Computed values

| Formula | Space group | Case | Theory | Volume [Å3/atom] | experiment |
|---|---|---|---|---|---|
| Cl$_{3}$Ga | R-3, rhombohedral | at 3 GPa | r2SCAN+D3(BJ) | 21 | Cl3Ga (C2/m) at ambient pressure: volume 29.31 Å³/atom (diffraction) |
| Hg$_{3}$PbS$_{2}$Te$_{2}$ | R3m, rhombohedral | - | PBEsol | 32 | - |
| Hf$_{2}$S$_{4}$Se$_{2}$Zr | P3m1, trigonal | - | rVV10 | 24 | - |
| Cu$_{4}$KP$_{3}$ | R-3m, rhombohedral | - | PBEsol | 17 | - |
| GePb$_{5}$Sn$_{2}$ | Cmm2, orthorhombic | +1% biaxial strain in the (001) plane | AM05 | 38 | - |
| Au$_{4}$Ga$_{3}$Hf$_{4}$In | P-43m, cubic | at 1 GPa | HSE06 | 21 | - |
| Al$_{7}$Ru | Fmmm, orthorhombic | - | r²SCAN | 15 | - |
| Nb$_{3}$W$_{5}$ | Im-3m, cubic | - | vdW-DF2 | 18 | - |